crystal & symmetry & case & method & remark & result & lab value \\
\hline
Cs2UO2Cl4 & C2/m & +4.5% biaxial strain in the (010) plane & PBEsol & - & V/N 30.3 Å³ per atom & unstrained Cs2UO2Cl4 (C2/m): volume = 28.58 Å³/atom (100 K, diffraction) \\
YPtAlGe & Cmcm & - & r2SCAN & - & V/N 19.3 Å³ per atom & - \\
C14H10Bi4 & P-1 & - & LDA & doubtful: it includes the strain energy of another functional's geometry & heat of formation 0.23 eV/atom & - \\
InGaSb2 & P4/mmm & +1% uniaxial strain along [110] & r2SCAN & - & a-axis length 4.203 Å; mass density 6.765 g/cc; distance from Sb to its farthest first-shell neighbor 2.991 Å & - \\
HfO2 (hafnia) & P4_2/nmc & - & r2SCAN+rVV10 & - & electron band mass 0.90 m_0 & - \\
LuHBrI & P-3m1 & P-3m1 order with 25% unlike pairs & vdW-DF & doubtful: it includes the strain energy of another functional's geometry & heat of formation -1.53 eV/atom & - \\
Co4 Ir1 Ni1 & P3m1 & - & MS-PBEl & doubtful: it includes the strain energy of another functional's geometry & heat of formation 0.05 eV/atom & - \\
Pt1 Ru1 & R-3m & - & r2SCAN & - & Debye characteristic temperature from elastic data 407.2 K & - \\
As1 B1 O1 V1 & P4/nmm & - & SCAN & - & magnetic moment per atom 0.67 μB per atom & - \\
wurtzite indium antimonide & - & -1.2% uniaxial strain along [0001] & r2SCAN & - & V/N 35.0 Å³ per atom & unstrained InSb (F-43m): volume = 33.85 Å³/atom (diffraction) \\
Se1 Te1 Ti1 & P3m1 & - & rev-vdW-DF2 & - & density of states within about 0.2 eV of the Fermi energy 0.431 states/eV per atom; average Fermi velocity 3.487 10⁵ m/s & - \\
CS2 & P42/mnm & - & r2SCAN+D3(BJ) & doubtful & electron band mass 1.51 m_0 & - \\
AgF (silver(I) fluoride) & - & two-dimensional structure, +1% biaxial strain in its plane & AM05 & - & ionization energy 5.88 eV & - \\
Y2AsP & P4/mmm & - & HSE06 & doubtful: it includes the strain energy of another functional's geometry & heat of formation -1.83 eV/atom & - \\
Ga2 Ge2 N1 Y2 & I4/mmm & - & PET-OMAD-S (machine-learned potential) & - & minimum optical phonon frequency ω_min at the Γ point (imaginary modes negative) 70.66 1/cm & - \\
Mg1 Pd3 & Pmmn & - & PBEsol & - & V/N 15.0 Å³ per atom & - \\